Simulation summary

crystal & symmetry & system & experiment & functional & result \\
\hline
tetragonal CuScS$_{2}$ & I$\bar{4}$2d & - & - & HSE06 & length of lattice vector a 5.452 angstrom; lattice constant c 11.45 angstrom; density 3.370 g/cc; mean nearest-neighbor separation 2.378 angstrom; average nearest-neighbor distance around Cu (CN = 4) 2.354 angstrom \\
Sb3Te2 & R-3m & - & - & r²SCAN & length of lattice vector a 4.228 angstrom; lattice constant c 31.26 angstrom; density 6.387 g/cc; mean nearest-neighbor separation 2.999 angstrom; average nearest-neighbor distance around Te (CN = 6) 3.304 angstrom \\
PbAt$_{2}$ & - & freestanding sheet & - & r2SCAN+rVV10 & length of lattice vector a 4.608 angstrom; mean nearest-neighbor separation 3.313 angstrom; z$_{max}$ − z$_{min}$ of the atomic positions 3.949 angstrom \\
orthorhombic TiV$_{2}$Mo & Immm & - & - & r²SCAN & length of lattice vector a 3.090 angstrom; cell length b 4.404 angstrom; lattice constant c 8.664 angstrom; density 6.919 g/cc; mean nearest-neighbor separation 2.591 angstrom; average nearest-neighbor distance around Ti (CN = 14) 2.858 angstrom \\
trigonal Ti$_{2}$C & P$\bar{3}$m1 & - & - & r²SCAN & length of lattice vector a 3.059 angstrom; lattice constant c 4.915 angstrom; density 4.491 g/cc; mean nearest-neighbor separation 2.113 angstrom; average nearest-neighbor distance around Ti (CN = 3) 2.113 angstrom \\
monoclinic LuBiO$_{4}$ & C2/c & - & - & HSE06 & length of lattice vector a 7.185 angstrom; cell length b 11.01 angstrom; lattice constant c 5.186 angstrom; density 9.759 g/cc; lattice angle β of the conventional cell 132.0 deg \\
hexagonal CoNi$_{2}$InSb & P$\bar{6}$m2 & - & - & GGA-PBEsol & length of lattice vector a 4.124 angstrom; lattice constant c 5.120 angstrom; density 9.093 g/cc; mean nearest-neighbor separation 2.461 angstrom; average nearest-neighbor distance around Ni (CN = 11) 2.673 angstrom \\
orthorhombic Co$_{2}$Pt & Pnma & - & - & GGA-PBEsol & length of lattice vector a 5.142 angstrom; cell length b 3.676 angstrom; lattice constant c 7.692 angstrom; density 14.30 g/cc; mean nearest-neighbor separation 2.498 angstrom; average nearest-neighbor distance around Pt (CN = 12) 2.593 angstrom \\
monoclinic SrC$_{2}$ & C2/m & - & SrC2 (tetragonal, I4/mmm): density 3.2 g/cm³ & HSE06 & length of lattice vector a 7.633 angstrom; cell length b 4.100 angstrom; lattice constant c 7.811 angstrom; density 3.184 g/cc; mean nearest-neighbor separation 1.751 angstrom; lattice angle β of the conventional cell 107.7 deg \\
Hf2Cu2SnSiP2 & P-4m2 & - & - & r²SCAN & length of lattice vector a 3.677 angstrom; lattice constant c 9.478 angstrom; density 8.979 g/cc; mean nearest-neighbor separation 2.551 angstrom; average nearest-neighbor distance around Hf (CN = 12) 2.915 angstrom \\
Cr2FeAl & Immm & - & - & r²SCAN & length of lattice vector a 2.841 angstrom; cell length b 3.895 angstrom; lattice constant c 8.191 angstrom; density 6.844 g/cc; mean nearest-neighbor separation 2.413 angstrom; average nearest-neighbor distance around Al (CN = 14) 2.616 angstrom \\
tetragonal CdZr$_{3}$ & I4/mmm & - & - & r²SCAN & length of lattice vector a 4.381 angstrom; lattice constant c 9.225 angstrom; density 7.240 g/cc; mean nearest-neighbor separation 3.098 angstrom; average nearest-neighbor distance around Cd (CN = 12) 3.153 angstrom \\
MnCoGe & Pnma & - & a = 5.919, b = 3.813, c = 7.062 Å (1.2 K, neutron powder diffraction, on the paper's own axes) & r²SCAN & length of lattice vector a 5.905 angstrom; cell length b 3.822 angstrom; lattice constant c 6.902 angstrom; density 7.952 g/cc; mean nearest-neighbor separation 2.402 angstrom; average nearest-neighbor distance around Mn (CN = 13) 2.758 angstrom \\
TaSe2 & R-3m & - & TaSe2 (α): density 8.6 g/cm³ & r2SCAN+D3(BJ) & length of lattice vector a 3.481 angstrom; lattice constant c 38.11 angstrom; density 8.441 g/cc; mean nearest-neighbor separation 2.590 angstrom; average nearest-neighbor distance around Ta (CN = 6) 2.590 angstrom \\
orthorhombic TaNi$_{3}$ & Pmmn & - & a = 4.25, b = 5.114, c = 4.542 Å (diffraction, on the paper's own axes) & r²SCAN & length of lattice vector a 4.212 angstrom; cell length b 5.065 angstrom; lattice constant c 4.509 angstrom; density 12.32 g/cc; mean nearest-neighbor separation 2.505 angstrom; average nearest-neighbor distance around Ta (CN = 12) 2.584 angstrom \\
cubic Ga$_{2}$RuIr & Fm$\bar{3}$m & - & - & r²SCAN & length of lattice vector a 6.014 angstrom; density 13.22 g/cc; mean nearest-neighbor separation 2.604 angstrom; average nearest-neighbor distance around Ga (CN = 8) 2.604 angstrom \\
orthorhombic Ag$_{2}$In & Cmcm & - & - & r²SCAN & length of lattice vector a 9.009 angstrom; cell length b 5.239 angstrom; lattice constant c 4.811 angstrom; density 9.669 g/cc; mean nearest-neighbor separation 2.926 angstrom; average nearest-neighbor distance around In (CN = 12) 3.008 angstrom \\
triclinic Ag$_{2}$SnAsSe$_{4}$ & P1 & - & - & r²SCAN & length of lattice vector a 4.141 angstrom; cell length b 6.865 angstrom; lattice constant c 6.957 angstrom; density 6.436 g/cc; mean nearest-neighbor separation 2.579 angstrom; average nearest-neighbor distance around Se (CN = 6) 2.880 angstrom \\
Ni3GaTe2 & - & sheet, two layers, parallel, Te over Te & - & r2SCAN+D3(BJ) & length of lattice vector a 3.932 angstrom; mean nearest-neighbor separation 2.443 angstrom; z$_{max}$ − z$_{min}$ of the atomic positions 13.69 angstrom; interlayer separation d (center to center) 8.694 angstrom \\
AlB2-type TiB$_{2}$ & P6/mmm & - & a = 3.028 Å (hexagonal), density 4520 kg/m³ (hexagonal) & r²SCAN & length of lattice vector a 3.028 angstrom; lattice constant c 3.227 angstrom; density 4.504 g/cc; mean nearest-neighbor separation 1.958 angstrom; average nearest-neighbor distance around Ti (CN = 12) 2.379 angstrom \\
CdCN2 & R-3m & - & a = 3.532, c = 14.555 Å (diffraction) & r²SCAN & length of lattice vector a 3.556 angstrom; lattice constant c 14.59 angstrom; density 4.755 g/cc; mean nearest-neighbor separation 1.517 angstrom; average nearest-neighbor distance around Cd (CN = 6) 2.378 angstrom \\
L12 VCo$_{3}$ & - & - & a = 3.564 Å (polycrystal, X-ray diffraction) & r²SCAN & length of lattice vector a 3.477 angstrom; density 8.996 g/cc; mean nearest-neighbor separation 2.459 angstrom; average nearest-neighbor distance around Co (CN = 12) 2.459 angstrom \\
orthorhombic SrCo$_{2}$Ga$_{2}$ & Fddd & - & - & r²SCAN & length of lattice vector a 5.731 angstrom; cell length b 10.14 angstrom; lattice constant c 12.51 angstrom; density 6.305 g/cc; mean nearest-neighbor separation 2.497 angstrom; average nearest-neighbor distance around Sr (CN = 18) 3.355 angstrom \\
rhombohedral Y$_{5}$C & R$\bar{3}$m & - & - & r²SCAN & length of lattice vector a 3.603 angstrom; lattice constant c 45.43 angstrom; density 4.454 g/cc; mean nearest-neighbor separation 3.032 angstrom; average nearest-neighbor distance around C (CN = 6) 2.479 angstrom \\
tetragonal CaMg$_{2}$InO & P4/mmm & - & - & r²SCAN & length of lattice vector a 4.410 angstrom; lattice constant c 4.769 angstrom; density 3.930 g/cc; mean nearest-neighbor separation 2.423 angstrom; average nearest-neighbor distance around Ca (CN = 2) 2.385 angstrom \\
orthorhombic IrSi & - & - & a = 5.546 Å (powder, on the paper's own axes), density 13.065 g/cm³ (X-ray) & r²SCAN & length of lattice vector a 5.551 angstrom; cell length b 3.249 angstrom; lattice constant c 6.286 angstrom; density 12.90 g/cc; mean nearest-neighbor separation 2.409 angstrom; average nearest-neighbor distance around Ir (CN = 6) 2.472 angstrom \\
tetragonal LaRuGe & P4/nmm & - & - & r²SCAN & length of lattice vector a 4.339 angstrom; lattice constant c 7.077 angstrom; density 7.793 g/cc; mean nearest-neighbor separation 2.703 angstrom; average nearest-neighbor distance around Ru (CN = 4) 2.518 angstrom \\
alpha2-Ti$_{3}$Al & - & - & a = 5.78, c = 4.63 Å (DO19), density 4.2 g/cm³ & r²SCAN & length of lattice vector a 5.749 angstrom; lattice constant c 4.630 angstrom; density 4.275 g/cc; mean nearest-neighbor separation 2.818 angstrom; average nearest-neighbor distance around Al (CN = 12) 2.851 angstrom \\
MnP-type ZrTe & - & - & a = 7.391, b = 3.772, c = 6.943 Å (293 K, diffraction, on the paper's own axes) & r²SCAN & length of lattice vector a 7.434 angstrom; cell length b 3.811 angstrom; lattice constant c 6.999 angstrom; density 7.330 g/cc; mean nearest-neighbor separation 2.885 angstrom; average nearest-neighbor distance around Te (CN = 6) 2.979 angstrom \\
HfPdNiGa & F-43m & - & - & r²SCAN & length of lattice vector a 6.210 angstrom; density 11.46 g/cc; mean nearest-neighbor separation 2.689 angstrom; average nearest-neighbor distance around Ga (CN = 8) 2.689 angstrom \\
tetragonal Eu$_{4}$As$_{2}$O & I4/mmm & - & a = 4.792, c = 16.193 Å & GGA-PBEsol & length of lattice vector a 4.653 angstrom; lattice constant c 15.64 angstrom; density 7.588 g/cc; mean nearest-neighbor separation 2.628 angstrom; average distance between each Eu atom and its closest neighbour 2.514 angstrom \\
tetragonal YbPdPtPb & P4/mmm & periodic 1/1 multilayer & - & r²SCAN & length of lattice vector a 4.320 angstrom \\